* C14 Mn2Ti, -2.25% isotropic strain within the (0001) plane: DFT (LDA) volume 11.6 Å³/atom [measured: unstrained Mn2Ti (P63/mmc): volume = 13.27 Å³/atom (diffraction)]
* ordered InP0.25As0.5Sb0.25 (space group P3m1): GFN1-xTB (tight binding) volume 29.1 Å³/atom
* Fe2Co3Ga (space group P4/mmm), -1.5% biaxial strain in the (100) plane: PET-OMat-S (machine-learned potential) volume 11.6 Å³/atom
* CrF6HgLi (space group P-31c): PBE+U volume 13.1 Å³/atom
* β-BLuO3: AM05 volume 11.3 Å³/atom [measured: volume = 11.31 Å³/atom (diffraction)]
* Fe3Mn (space group Pmm2), +1.6% isotropic strain within the (010) plane: DFT-r2SCAN volume 10.2 Å³/atom
* damiaoite (In2Pt), +2% isotropic strain within the (001) plane: PET-OMat-S (machine-learned potential) volume 22.9 Å³/atom [measured: unstrained In2Pt (Fm-3m): volume = 21.48 Å³/atom (diffraction)]
* ordered Sn0.5Ge0.25Si0.25O2 (space group Pm): DFT-r2SCAN volume 10.3 Å³/atom
* As2CaPd2 (space group I4/mmm), +2% isotropic strain within the (001) plane: SevenNet-l3i5 (machine-learned potential) volume 19.8 Å³/atom
* AlBN2 (space group Cm), +1.6% biaxial strain in the (100) plane: DFT (LDA) volume 8.9 Å³/atom
* TaNbP2 (space group P4/mmm): DFT-PBEsol volume 15.8 Å³/atom
* Au4BiIn (space group R3), -1.5% isotropic strain within the (0001) plane: DFT-PBEsol volume 20.1 Å³/atom
* Ti8N5 (space group P-4m2), +0.75% biaxial strain in the (100) plane: DFT-r2SCAN volume 11.7 Å³/atom
* Y3Sc4GaN8 (space group Pmmm), +2% uniaxial strain along [100]: DFT-r2SCAN volume 12.6 Å³/atom
* ordered Ba0.5Sr0.5TiO3 (space group I4mm), -1% strain applied along the [100] axis: rigid-ion Morse (force field) volume 12.4 Å³/atom
* MgPtZn (space group Imma): SevenNet-l3i5 (machine-learned potential) volume 16.6 Å³/atom